Calculated properties

Formula, Symmetry, Case, Method, Theoretical band gap [eV], experiment
Ba2S2Te2Ti, I4/mmm, same cell size and shape as Ba2ZrS2Te2, AM05, 0.00, -
AuCaTe3Y, Cmcm, -, HSE, 1.23, -
WO2, Fm-3m, at 10 GPa, mBEEF, 0.00, -
BaS, R3m, -, GW (G0W0@r²SCAN), 3.76, BaS (Fm-3m): band gap 4.0 eV
ZrSn2S3Se3, P3m1, +1% biaxial strain in the (0001) plane, HSE06+D3(BJ), 1.19, -
AgI4Sc, I-4, P = 3 GPa, HISS, 3.77, -
trirutile MgO6Ta2, -, (001) plane strained biaxially by -3%, RS-DDH, 5.09, "MgO6Ta2 (P42/mnm): optical gap 4.28 eV (at an unstated temperature, from the absorption edge in transmission, on a single crystal)"
AgAlSc4Se8, P-42m, -, CAM-B3LYP, 5.35, -
BeMgSi2As4, I-42m, on the lattice of BeMgGe2As4, r²SCAN, 0.53, -
P2ScTi, P4/mmm, -, HSE, 0.00, -
Cs2Se4TaTl, I-42m, -, r²SCAN+D3(BJ)-ATM, 2.63, -
Mg2V2O7, P-1, +1.6% uniaxial strain along [100], HSE, 4.29, -
MgLu2Ag, Fm-3m, -, PBEsol+SOC, 0.00, -
Y6MoO12, R-3, "+3% uniaxial strain along [11-20], other dimensions held", HSE, 3.69, -
Pb8Si7C, R3m, on the lattice of Sn8Si7C, HISS, 0.00, -
Al4As4InSb, R3m, "+1% equibiaxial strain in (11-20), other strain components zero", HSE, 1.18, -
AlNbO6Pb2, Fm-3m, -, WC, 2.51, -
O4Rb4Ru, C2/m, -, GGA-PBEsol, 0.26, -
CaAl2S4, R-3m, +1.5% shear strain between [1-100] and [0001], DD-PBE0, 3.29, "unstrained CaAl2S4 (Fddd): band gap 4.83 eV (single crystal, 13 K, optical absorption)"
Hf2In2N, R-3m, -, HSE12, 0.00, -
Al2GaInSe3Te, Cm, -, HSE06+D3(BJ), 1.49, -
Ge5Si2C, P3m1, "+1.5% uniaxial strain along [11-20], other dimensions held", SCAN, 0.00, -
PbSi3, P3m1, -, DFT-LDA, 0.00, -
AgAuBInS4, I-4, -, GAM, 0.95, -
BaCu4Sb4Sr3, C2/m, -, DFT-LDA, 0.00, -
CdPb4SnTe6, P-3m1, -, HSE, 0.81, -
delafossite AgAlO2, R-3m, (0001) plane strained biaxially by +0.8%, HSE, 2.84, "unstrained AgAlO2 (3-layer polytype, R-3m): band gap 3.2 eV (powder, diffuse reflectance)"
FPS3Se2, P1, -, evGW0@r²SCAN, 2.29, -
SnSe2, Fd-3m, -, HISS+SOC, 1.11, SnSe2 (P-3m1): band gap 1.0 eV
C2Ca-II, -, -, rSCAN, 2.28, -
LiHfPdGa, F-43m, -, r²SCAN0, 1.88, -
In2N5Sc2Y, R-3m, (0001) plane strained biaxially by -1.5%, HSE, 2.33, -